Compound & Symmetry & System & experiment & Method & Result \\
\hline
(1 1 0)-oriented rutile titanium(IV) oxide surface & P4$_{2}$/mnm, no. 136 & - & ionisation energy = 8.2 eV ((110) face) & r2SCAN & VBM depth below vacuum 7.60 eV \\
Bi$_{3}$Au$_{2}$Na$_{3}$ & Cmcm, no. 63 & neutral $\mathrm{V_{Bi}}$ center & - & r2SCAN & total magnetic moment difference (cell with one vacancy minus perfect cell) 0.00 Bohr magnetons \\
CrTi$_{4}$Ge$_{3}$ & P$\bar{3}$1m, no. 162 & - & - & r2SCAN & net magnetic moment μ 0.09 μB per atom \\
ZrSiO$_{3}$ & R$\bar{3}$, no. 148 & - & - & r²SCAN+U+rVV10 & E$_{f}$ -2.82 eV/atom \\
Cu$_{2}$SrGeS$_{4}$ & P3$_{2}$21, no. 154 & - & - & r2SCAN & optical dielectric constant calculated with r2SCAN 6.95 \\
Ni$_{4}$CoY & Cmmm, no. 65 & - & - & r2SCAN & mass per unit volume 7.88 g/cm³; ΔE vs. competing phases 18 meV per atom; cohesive energy E$_{c}$ 4.82 eV/atom; DOS at the Fermi level 0.72 per eV per atom \\
RhScSb & F$\bar{4}$3m, no. 216 & - & - & r2SCAN & rigidity modulus 48 GPa; Young's modulus of elasticity 128 GPa \\
Sc$_{6}$La$_{17}$CaO$_{36}$ & P1, no. 1 & - & - & r2SCAN & mass per unit volume 5.47 g/cm³; ΔE vs. competing phases 65 meV per atom; cohesive energy E$_{c}$ 6.91 eV/atom; DOS at the Fermi level 0.35 per eV per atom \\
Cu$_{3}$Sc$_{3}$Sb$_{4}$ & I$\bar{4}$3d, no. 220 & - & - & r²SCAN, harmonic & lowest Γ-point optical phonon frequency (r2SCAN, negative if imaginary) 83 cm⁻¹; ω$_{max}$(Γ) (r2SCAN, no LO-TO splitting) 238 cm⁻¹; r2SCAN minimum phonon frequency ω$_{min}$ over cell-doubling modes (< 0 if imaginary) 55 cm⁻¹; largest imaginary phonon frequency (r2SCAN, given as negative, 0 if none) 0 cm⁻¹; maximum phonon frequency (r2SCAN) 240 cm⁻¹; first moment of the normalized r2SCAN phonon density of states 145 cm⁻¹ \\
oP10-iron tetraboride & - & - & bulk modulus = 252 GPa (orthorhombic Pnnm, 300 K, single crystal X-ray diffraction in diamond anvil cell) & r²SCAN+rVV10 & K$_{0}$ 286 GPa \\
TiZr$_{3}$Ba$_{4}$O$_{12}$ & Im$\bar{3}$m, no. 229 & - & - & r2SCAN & E$_{f}$ -3.54 eV/atom \\
CsCl-type CdSc & - & - & - & r2SCAN & mass per unit volume 5.98 g/cm³; ΔE vs. competing phases -66 meV per atom; cohesive energy E$_{c}$ 2.87 eV/atom; DOS at the Fermi level 0.81 per eV per atom \\